Computed values

- cadmium chloride (CdCl<sub>2</sub>), sheet, +1.6% biaxial strain in its plane: GGA-PBEsol electron affinity 4.0 eV
- Sn<sub>2</sub>Ge<sub>3</sub>S<sub>2</sub>Te<sub>3</sub> (Cm), -2.4% uniaxial strain along [010]: r²SCAN average volume per atom 27 Å³/atom
- InScN<sub>2</sub> (C2/m): PET-OMat-S (machine-learned potential) average volume per atom 12 Å³/atom
- Ag<sub>4</sub>Te<sub>3</sub> (R-3m): GGA-PBEsol volumetric mass density 8.235 g/cm^3, average nearest-neighbor distance 2.846 Å, lattice parameter along the a axis 4.188 Å, length of lattice vector c 32.43 Å, mean distance between the Te site and its first-shell neighbors 2.882 Å
- CaH2O2, sheet, on the lattice of CdH2O2: HSE06 theoretical energy gap 5.2 eV
- Al<sub>2</sub>AsSb (P-4m2): rSCAN average volume per atom 26 Å³/atom
- PtPdFeMn (Pmm2), on the lattice of MnFePdNi: GGA-PBEsol net magnetic moment μ 1.6 Bohr magnetons per atom
- Nb<sub>2</sub>AsP (Cm), +1.6% uniaxial strain along [100]: r²SCAN electronic density of states near the Fermi level (within about 0.4 eV) 0.252 states/eV per atom
- NbReS3Se, sheet: LDA (remark: doubtful) electron affinity 4.9 eV
- NbCuBr2F (P2/m): GGA-PBEsol average volume per atom 20 Å³/atom
- yttrium dicarbide (YC<sub>2</sub>) (P6/mmm): GGA-PBEsol average volume per atom 10 Å³/atom [experiment: YC2 (I4/mmm): volume = 13.95 Å³/atom (diffraction)]
- AuCo4In3 (P-6m2): r²SCAN electronic density of states near the Fermi level (within about 0.2 eV) 0.822 states/eV per atom, spin polarization near the Fermi level -61.58 %, largest atomic spin magnetic moment 2.112 μB
- TiGeSi<sub>2</sub>N<sub>4</sub>O<sub>2</sub> (P1): LDA theoretical energy gap 2.5 eV
- Mo<sub>2</sub>WTa<sub>2</sub>C<sub>5</sub> (P3m1): PET-OMAD-S (machine-learned potential) (remark: without LO-TO splitting) ω<sub>max</sub>(Γ) 718 cm^-1
- MnTi2O4 (Fd-3m): PBE+U theoretical k-mesh bandgap (can be wider than the actual bandgap, values under 0.1 eV given as 0) 0.00 eV
- Pt<sub>3</sub>CaSrO<sub>8</sub> (R3m), -2.4% uniaxial strain along [11-20], other dimensions held: GGA-PBE (remark: doubtful) average electron effective mass 1.62 m0